DFT-r2SCAN gives ZrSi7C8 (P3m1) a ρ of 3.609 g/cm³, a mean nearest-neighbor separation of 1.906 angstrom, a unit cell dimension a of 3.133 angstrom, a cell length c of 20.78 angstrom and an average Zr-site bond length (4 nearest neighbors) of 2.116 angstrom.
MS2 gives rock-salt SnSb (Fm-3m) an isotropic Poisson ratio (VRH) of 0.297, a longitudinal wave speed c_L in a polycrystal of 3.786 km s⁻¹, a v_t (polycrystal) of 2.034 km s⁻¹ and a θ_D^el of 222.7 K. When SnSb (rhombohedral, incommensurately modulated superlattice, R-3m) is measured, the Debye temperature is 208 K (calorimetric, specific heat).